strontium silver lead sulfide SrAg2PbS4 in I-42m, No. 121, -0.75% uniaxial strain along [100] / DFT-PBEsol / density of electronic states g(E) within roughly 0.2 eV on either side of the Fermi level: 0.525 states/eV per atom / energy relative to the unstrained structure: 0.305 meV atom⁻¹ / uniaxial tensile stress (negative in compression): -0.592 GPa
NaBiSSe in R3m, No. 160 / DFT-r2SCAN / V/N: 25.4 Å3/atom
α-BeSO4, at 4.5 GPa / PBE0@PBE / calculated smallest direct gap: 10.65 eV
vanadium molybdenum niobium carbide VMoNbC3 in Imm2, No. 44 / OFR2 / calculated E_g: 0.00 eV
molybdenum tungsten oxide MoW3O12 in Cm, No. 8 / PBE0 / calculated E_g: 3.29 eV
intermetallic PdAuIn2 in P-3m1, No. 164 / DFT-PBEsol / V/N: 20.8 Å3/atom
magnesium potassium zinc hydride MgK2ZnH6 in Fm-3m, No. 225 / DFT (LDA) / V/N: 11.4 Å3/atom
indium telluride In2Te5 in I4/m, No. 87 / DFT-r2SCAN / incompressibility: 17 GPa
barium strontium zirconium oxide Ba5SrZrO8 in Immm, No. 71 / DFT-r2SCAN / average distance from Ba to its 6 nearest neighbors: 2.714 Å
intermetallic AgIr7 in P4/mmm, No. 123, -1.5% biaxial strain in the (110) plane, other dimensions held / HSE12s+SOC / calculated E_g: 0.00 eV
indium cadmium vanadium bromide InCdVBr6 in P312, No. 149, on the lattice of InMnVBr6 / optB86b-vdW / density of electronic states g(E) within roughly 0.2 eV on either side of the Fermi level: 0.629 states/eV per atom / degree of spin polarisation around E_F: 72.66 % / max. atomic spin moment m_s: 2.168 μ_B
ScInN2 in P4/nmm / DFT-PBEsol / θ_D from the mean sound velocity: 624.8 K
Fe5Ga in Cmmm, +1.6% biaxial strain in the (001) plane / DFT-r2SCAN / density of electronic states g(E) within roughly 0.2 eV on either side of the Fermi level: 0.558 states/eV per atom / degree of spin polarisation around E_F: -36.45 % / max. atomic spin moment m_s: 2.823 μ_B / energy relative to the unstrained structure: 2.580 meV atom⁻¹ / mean in-plane normal stress in the tension-positive convention: 1.950 GPa
Bi4Se3O4 in Amm2, No. 38, -2.4% biaxial strain in the (010) plane / DFT-r2SCAN / energy relative to the unstrained structure: 8.766 meV atom⁻¹ / mean in-plane normal stress in the tension-positive convention: -3.037 GPa
intermetallic LiTiIrSn in F-43m, No. 216 / DFT (LDA) / lowest optical-branch frequency at the BZ center (negative for an imaginary mode): 180.8 cm-1
AsSAt in P21/m / DFT (LDA) / electron effective mass: 0.14 m_e
LiAg3I4 in I-42m / DFT-PBEsol / total (electronic + ionic) dielectric constant: 6.4
lithium magnesium vanadium oxide LiMgVO4 in Cmcm, No. 63 / DFT-r2SCAN / lattice constant a: 5.621 Å / b-axis length: 8.558 Å / length of lattice vector c: 6.217 Å / volumetric mass density: 3.247 g/cm³ / average nearest-neighbor distance ⟨d_NN⟩: 1.792 Å; vs lab value: a = 5.628, b = 8.612, c = 6.238 Å (293 K, diffraction, on the paper's own axes)
RbNaZn2P2 in P4mm / PET-OMat-S (machine-learned potential) (remark: without LO-TO splitting) / highest phonon wavenumber at q = 0 (without LO–TO splitting): 287 cm-1
intermetallic Cs3KCu3Ag in Pmm2, No. 25 / DFT-PBEsol / enthalpy of formation: 0.34 eV atom⁻¹
HfZrTiSe6 in P312 / optB88-vdW / lowest optical-branch frequency at the BZ center (negative for an imaginary mode): 58.70 cm-1
YCr2GeSi in I4mm / DFT (LDA) (remark: not the ground state) / net magnetization: 0.20 Bohr magnetons per atom
δ-Pd2Al3 in P-3m1, at 4.5 GPa / DFT-HSE06 / density of electronic states g(E) within roughly 0.2 eV on either side of the Fermi level: 0.200 states/eV per atom
SrNi2Si2 in I4/mmm / DFT-r2SCAN / V/N: 16.8 Å3/atom
C11b FeAl2 / DFT-r2SCAN / Voigt–Reuss–Hill shear modulus: 132.7 GPa / Young's modulus (Voigt–Reuss–Hill average): 313.9 GPa / elastic stiffness c11: 306.2 GPa / elastic stiffness c12: 90.38 GPa / elastic stiffness c13: 114.1 GPa / elastic stiffness c33: 239.0 GPa
Pb3GeO8 in R-3, No. 148 / DFT-HSE06 / enthalpy of formation: -0.86 eV atom⁻¹
Rb2FCl in R-3m, No. 166 / HSE06+BSE / exciton binding energy (lowest direct state): 1.081 eV / energy of the lowest optically active exciton: 5.135 eV / index of refraction at 589 nm (excitons included): 1.627
intermetallic TaNb2Cr2Mo in Cmmm, No. 65 / DFT (LDA) / density of electronic states g(E) within roughly 0.2 eV on either side of the Fermi level: 0.741 states/eV per atom
Li2Be2PBi in P4mm, No. 99 / DFT-r2SCAN / volumetric mass density: 4.684 g/cm³ / average nearest-neighbor distance ⟨d_NN⟩: 2.460 Å / lattice constant a: 3.869 Å / length of lattice vector c: 6.439 Å / average distance from the Bi site to its 4 nearest neighbors: 2.548 Å
Au2Cu3 in I4/mmm / SevenNet-0 (machine-learned potential) (remark: doubtful: the cell is unstable against strain in DFT) / elastic stiffness c11: 117.8 GPa / elastic stiffness c12: 142.2 GPa / elastic stiffness c13: 140.9 GPa / elastic stiffness c33: 184.9 GPa / elastic stiffness c44: 42.05 GPa
scandium copper carbide Sc2Cu2C in R-3m, No. 166, on the lattice of Sc2Ag2C / vdW-DF2 / density of electronic states g(E) within roughly 0.2 eV on either side of the Fermi level: 0.493 states/eV per atom
intermetallic LaYGa2 in P4/mmm, No. 123 / PET-OMat-S (machine-learned potential) / incompressibility: 58 GPa